Calculated properties

PET-MAD-S 1.6 (machine-learned potential) run on Na2LiTe3 in Cmcm, #63 finished: formation enthalpy = -0.83 eV/atom
GGA-PBE run on Cd2Hg2S3Se in P3m1, #156 finished: cell parameter a = 4.264 Å, length of lattice vector c = 13.91 Å, mass per unit volume = 6.072 g/cc, mean nearest-neighbour (NN) spacing = 2.593 Å, minimum interatomic distance = 2.569 Å
HSE06@PBE run on stishovite (silica), (100) slab, 6.3 Å film finished: valence band maximum below the vacuum level = 10.08 eV [observed: SiO2 (amorphous): ionisation energy 9.4 eV]
GGA-PBEsol run on Ga4PAs2Sb in Pmm2, #25, v_As^{0} defect (site 2 of 2), 32-atom cell finished: mean outward relaxation of the nearest neighbours around the defect = -0.503 Å, largest displacement of a host atom = 0.770 Å
rev-vdW-DF2 run on In3Ga3S2Se4 in Cm, #8, 2D form, 1 layer finished: electron affinity (EA) = 4.57 eV
GGA-PBEsol run on Cd2SSe in P3m1, neutral S interstitial, 36-atom cell, from the pure elements finished: energy of formation = 1.19 eV
r²SCAN run on In2NSb in R3m, #160 finished: average DOS within approximately ±0.2 eV of the Fermi level = 0.310 states/eV per atom, average Fermi velocity = 5.451 10⁵ m/s
RPBE run on W3S4Se2 in Cm, #8, 2D form, 2 layers finished: computed energy gap = 1.18 eV
LDA run on 2H-TaS2 in P63/mmc, sheet, 1 layer finished: average DOS within approximately ±0.2 eV of the Fermi level = 0.753 states/eV per atom
GGA-PBEsol run on Ga3Al2InN6 in P31m, #157 finished: mass per unit volume = 5.494 g/cc, mean nearest-neighbour (NN) spacing = 1.931 Å, cell parameter a = 5.569 Å, length of lattice vector c = 5.199 Å, mean interatomic distance between aluminum and its 4 nearest neighbouring atoms = 1.886 Å, mean interatomic distance between indium and its 4 nearest neighbouring atoms = 2.147 Å
GGA-PBE run on (11-20) GaAl3As4 surface in P-3m1, #164, 3.7 Å film (remark: doubtful: it includes the strain energy of another functional's geometry) finished: surface energy σ = 0.16 J/m²
GGA-PBE run on (110) tantalum surface in Im-3m, #229, 4.7 Å film finished: surface energy σ = 2.40 J/m² [observed: Ta (bcc, Im-3m): mean surface energy 2.9 J/m² (best value, extrapolated to 0 K)]
PET-OMAD-S (machine-learned potential) run on HZO in I-4m2, #119 finished: atomic volume = 14.0 Å^3/atom
PET-OMAD-S (machine-learned potential) run on GeSi2N4 in P21/m, (010) surface, 7.4 Å film finished: surface energy σ = 2.55 J/m²
GGA-PBE run on (010) Fe3Co surface in Cmmm, #65, 8.1 Å film finished: magnetic moment per atom = 2.41 μB/atom
vdW-DF-C09 run on nickeline (NiAs) in P63/mmc, (11-20) surface, 7.2 Å film finished: work function = 4.85 eV
r²SCAN run on (100) TaNb3S8 surface in Cmmm, #65, 4.2 Å film (remark: doubtful) finished: average DOS within approximately ±0.2 eV of the Fermi level = 0.757 states/eV per atom
r²SCAN run on half-Heusler MnPtSb, v_Mn^{0} defect, 24-atom cell finished: average DOS within approximately ±0.4 eV of the Fermi level = 0.400 states/eV per atom, near-E_F spin polarization = 19.43 %, total spin magnetic moment of the cell = 28.35 μ_B, maximum local spin moment = 4.120 μ_B
GGA-PBE run on cubic K2SiF6 in Fm-3m finished: cell parameter a = 8.261 Å, mass per unit volume = 2.595 g/cc, mean nearest-neighbour (NN) spacing = 1.997 Å, minimum interatomic distance = 1.727 Å [observed: a = 8.142 Å (diffraction), density 2.719 g/cm³ (hieratite, from unit cell, X-ray)]
SevenNet-0 (machine-learned potential) run on MgCd2Te3 in P3m1 finished: formation enthalpy = -0.63 eV/atom
PET-OMat-S (machine-learned potential) run on platinum digermanide in Pnnm, #58 finished: formation enthalpy = -0.35 eV/atom
LDA run on tantalum nitride, (11-20)-oriented slab, about 7 Å thick, with Nb for the outermost Ta finished: average DOS within approximately ±0.2 eV of the Fermi level = 0.541 states/eV per atom
PET-OMAD-S (machine-learned potential) run on ZnHgIn4S8 in F-43m, #216 finished: formation enthalpy = -0.58 eV/atom
r²SCAN run on (110) zinc-blende tantalum carbide surface, 10.1 Å film finished: average DOS within approximately ±0.2 eV of the Fermi level = 0.345 states/eV per atom